Q: What does revTPSS give for fcc Ca in #225?
A: The total magnetic moment per atom is 0.00 Bohr magnetons per atom.

Q: What does r2SCAN+D3 give for Ni<sub>2</sub>P in #189?
A: The total magnetic moment per atom is 0.00 Bohr magnetons per atom.

In the lab, B6LaNi12 (Cmc21) shows a = 9.598, b = 7.414, c = 11.075 Å (diffraction, on the paper's own axes).
Task: estimate the r2SCAN+D3 result for B<sub>6</sub>LaNi<sub>12</sub> in #36.
Answer: cell parameter a 9.497 Å, lattice parameter b 7.318 Å and cell length c 10.946 Å

Task: estimate the vdW-DF3-opt2 result for monazite EuO<sub>4</sub>P.
Answer: total magnetic moment per atom 1.00 Bohr magnetons per atom

Task: estimate the HSEsol result for CoPt3 in Pm-3m.
Answer: ΔE<sub>f</sub> -0.29 eV per atom

In the lab, BrTl (Pm-3m) shows a volume of 31.52 Å³/atom (diffraction).
Q: What does DFT-r2SCAN give for CsCl-type BrTl?
A: The cell volume per atom is 31.9 Å³ per atom.

Experimentally, AlCTi2 (P63/mmc) has a longitudinal speed of sound of 8.53 km/s (by ultrasonic pulse echo, on a polycrystal), a transverse speed of sound of 5.423 km/s (polycrystal, resonant ultrasound spectroscopy) and a Debye temperature of 746 K (211 MAX phase, calorimetric).
Task: estimate the vdW-DF3-opt2 result for 211 MAX phase AlCTi<sub>2</sub>.
Answer: longitudinal sound speed 8.56 km s⁻¹, transverse sound velocity v<sub>t</sub> 5.36 km s⁻¹ and Debye temperature 733 K

Task: estimate the r2SCANh result for B<sub>3</sub>Cd<sub>4</sub>LuO<sub>10</sub> in #8.
Answer: computed E<sub>g</sub> (direct) 3.67 eV

In experiments on GeS (Pnma), the volume is 20.48 Å³/atom (diffraction).
Q: What does r2SCAN0 give for orthorhombic GeS?
A: The cell volume per atom is 22.2 Å³ per atom.

Task: estimate the HSEsol result for B<sub>4</sub>Fe<sub>3</sub>GdO<sub>12</sub> in #155.
Answer: bulk modulus K 192 GPa

Measurements on I2Ni (R-3m) find a static permittivity of 8 (in the basal plane, infrared reflectivity).
Q: What does HSEsol give for CdCl2-type I<sub>2</sub>Ni?
A: The low-frequency dielectric constant is 6.8.

In experiments on Zn2Zr (Fd-3m), the formation enthalpy is -148 kJ/mol, or -0.512 eV/atom (298 K).
Q: What does revPBE give for cubic Laves phase Zn<sub>2</sub>Zr?
A: The ΔE<sub>f</sub> is -0.29 eV per atom.

Task: estimate the r2SCAN0 result for As<sub>2</sub>LaPd<sub>2</sub> in #139.
Answer: ΔE<sub>f</sub> -1.16 eV per atom

When CdP2Sn (I-42d) is measured, the formation enthalpy is -89.8 kJ/mol.
Task: estimate the DFT-HSE06 result for chalcopyrite CdP<sub>2</sub>Sn.
Answer: ΔE<sub>f</sub> -0.17 eV per atom

Task: estimate the HSE06+D3 result for Ga<sub>2</sub>S<sub>5</sub>Sn<sub>2</sub> in #33.
Answer: computed E<sub>g</sub> (direct) 2.10 eV

Q: What does HSE06+D3 give for Mn3Ta2O8 in I41/a (remark: D3 may have made this false)?
A: The computed band gap is 3.83 eV.

In experiments on AgGaS2 (I-42d), the static permittivity is 8.37 (chalcopyrite).
Q: What does r2SCAN0 give for chalcopyrite AgGaS2 in I-42d?
A: The low-frequency dielectric constant is 8.0.

Task: estimate the MS2 result for B<sub>2</sub>Co<sub>3</sub>Lu in #191.
Answer: ΔE<sub>f</sub> -0.40 eV per atom

Task: estimate the RPBE result for γ-Ni<sub>31</sub>Si<sub>12</sub>.
Answer: Ni spin moment 0.00 Bohr magnetons

When BrK (Fm-3m) is measured, the formation enthalpy is -393.8 kJ/mol (B1, 298.15 K).
Q: What does vdW-DF3-opt2 give for rock salt BrK in #225?
A: The ΔE<sub>f</sub> is -1.80 eV per atom.

Experiment gives V5O9 (P-1) a volume of 9.99 Å³/atom (diffraction).
Task: estimate the r2SCAN+rVV10 result for Magnéli phase V5O9 in P-1.
Answer: cell volume per atom 9.9 Å³ per atom

When CuI (F-43m) is measured, the Debye temperature is 181 K (zincblende).
Q: What does B3LYP give for zinc blende CuI?
A: The Debye temperature is 174 K.

Q: What does PBE0 give for Er-211 (BaCuEr<sub>2</sub>O<sub>5</sub>) (remark: 4f moments left out)?
A: The Cu spin moment is 0.71 Bohr magnetons.

Experimentally, HLiO (P4/nmm) has a formation enthalpy of -485 kJ/mol, or -1.68 eV/atom (298 K).
Task: estimate the DFT-PBEsol result for HLiO in #129.
Answer: ΔE<sub>f</sub> -1.59 eV per atom